{"formula": "MgBi2O4", "sg": "C2/m", "xc": "r2SCAN meta-GGA", "V/N [Å^3/atom]": 14.4}
{"formula": "Ca2PdAu3In2", "sg": "P3m1", "case": "at 1 GPa", "xc": "r2SCAN+SOC", "V/N [Å^3/atom]": 21.4}
{"formula": "Si2Sn", "sg": "I4/mmm, No. 139", "xc": "PET-OMat-S (machine-learned potential)", "V/N [Å^3/atom]": 19.8}
{"formula": "Ge2NiSi2Zr3", "sg": "Pmm2, No. 25", "xc": "r2SCAN meta-GGA", "V/N [Å^3/atom]": 17.2}
{"formula": "Br2GeI", "sg": "C2/m, No. 12", "case": "at 2 GPa", "xc": "HSE06+D3", "V/N [Å^3/atom]": 33.7}
{"formula": "bromoform (CHBr3)", "sg": "P63, No. 173", "case": "at 8 GPa", "xc": "PET-OMat-S+D3(BJ) (machine-learned potential)", "V/N [Å^3/atom]": 17.4}
{"formula": "C3NbTiW2", "sg": "Cm, No. 8", "xc": "PET-OMat-S (machine-learned potential)", "V/N [Å^3/atom]": 11.8}
{"formula": "ZrPd2CoSi4", "sg": "Pm", "xc": "PET-OMat-S (machine-learned potential)", "remark": "doubtful: it relaxed to a cell whose proportions differ from the given one's by over 8%", "V/N [Å^3/atom]": 15.0}
{"formula": "CdGeSe4Zn", "sg": "I-4, No. 82", "case": "-1.5% biaxial strain in the (001) plane", "xc": "DFT (PBEsol)", "V/N [Å^3/atom]": 24.4}
{"formula": "AlCo2Nd2", "sg": "Immm, No. 71", "xc": "DFT (PBEsol)", "remark": "doubtful", "V/N [Å^3/atom]": 18.0}
{"formula": "Mg2Pd9Sc", "sg": "R-3m, No. 166", "case": "at 12 GPa", "xc": "r2SCAN meta-GGA", "V/N [Å^3/atom]": 15.8}
{"formula": "CSi4Sn3", "sg": "Pmm2, No. 25", "case": "+1% biaxial strain in the (001) plane", "xc": "GFN1-xTB (tight binding)", "V/N [Å^3/atom]": 21.6}
{"formula": "Ag7Pt", "sg": "Fm-3m, No. 225", "xc": "MACE-MPA-0 (machine-learned potential)", "V/N [Å^3/atom]": 17.6}
{"formula": "SSe8TeZr5", "sg": "P3m1, No. 156", "xc": "rev-vdW-DF2", "V/N [Å^3/atom]": 25.3}
{"formula": "MoNbSe4", "sg": "P-3m1, No. 164", "case": "-1% uniaxial strain along [11-20]", "xc": "r2SCAN+D3(BJ)", "V/N [Å^3/atom]": 21.1}
{"formula": "Cd2CuHgTe4", "sg": "Pmm2, No. 25", "xc": "MACE-MPA-0 (machine-learned potential)", "V/N [Å^3/atom]": 34.1}
{"formula": "Ru7Ti2", "sg": "Fmmm, No. 69", "case": "+1.5% uniaxial strain along [001]", "xc": "DFT (PBEsol)", "V/N [Å^3/atom]": 14.4}
{"formula": "AsSi", "sg": "R3m, No. 160", "xc": "DFT-LDA", "V/N [Å^3/atom]": 21.6}
{"formula": "AuCuLaSn2", "sg": "I-4m2, No. 119", "xc": "r2SCAN+SOC", "V/N [Å^3/atom]": 23.2}
{"formula": "Al2B2GaP5", "sg": "R3m, No. 160", "xc": "PET-MAD-S 1.6 (machine-learned potential)", "V/N [Å^3/atom]": 16.8}
{"formula": "GeSiV12W2", "sg": "Fm-3, No. 202", "xc": "DFT (PBEsol)", "V/N [Å^3/atom]": 13.4}
{"formula": "AlSSbZn", "sg": "R3m, No. 160", "xc": "DFT (PBEsol)", "V/N [Å^3/atom]": 24.2}
{"formula": "GeO3Ti", "sg": "I4/m, No. 87", "xc": "SevenNet-0 (machine-learned potential)", "remark": "doubtful: it relaxed to a cell whose proportions differ from the given one's by over 8%", "V/N [Å^3/atom]": 15.7}
{"formula": "As3Ga2In4P3", "sg": "P3m1, No. 156", "xc": "DFT (PBEsol)", "V/N [Å^3/atom]": 24.9}
{"formula": "Sc2PtAgAl4", "sg": "Amm2", "xc": "SevenNet-0 (machine-learned potential)", "V/N [Å^3/atom]": 17.9}
{"formula": "N3NbTi2", "sg": "Immm, No. 71", "xc": "PET-MAD-S 1.6 (machine-learned potential)", "V/N [Å^3/atom]": 9.9}
{"formula": "NpSbSe", "sg": "P4/nmm, No. 129", "xc": "HSE06 hybrid DFT", "V/N [Å^3/atom]": 26.2}
{"formula": "Bi2S3", "sg": "P31c, No. 159", "case": "-0.8% biaxial strain in the (0001) plane", "xc": "r2SCAN meta-GGA", "V/N [Å^3/atom]": 26.4, "measured": "unstrained Bi2S3 (Pnma): volume = 25.11 Å³/atom (diffraction)"}
{"formula": "AlN2Nb3", "sg": "P63/mmc, No. 194", "xc": "DFT (PBEsol)", "V/N [Å^3/atom]": 12.9}
{"formula": "TaSn2S2Se4", "sg": "Cm", "xc": "r2SCAN+D3(BJ)", "V/N [Å^3/atom]": 25.1}
{"formula": "C4H6I2N2Zn", "sg": "Cmcm", "case": "at 8 GPa", "xc": "r2SCAN+D3(BJ)", "V/N [Å^3/atom]": 12.2, "measured": "C4H6I2N2Zn (Cmcm) at ambient pressure: volume = 17.37 Å³/atom (220 K, diffraction)"}
{"formula": "C8H6I4", "sg": "P-1, No. 2", "xc": "PET-OMAD-S+D3(BJ) (machine-learned potential)", "V/N [Å^3/atom]": 15.1}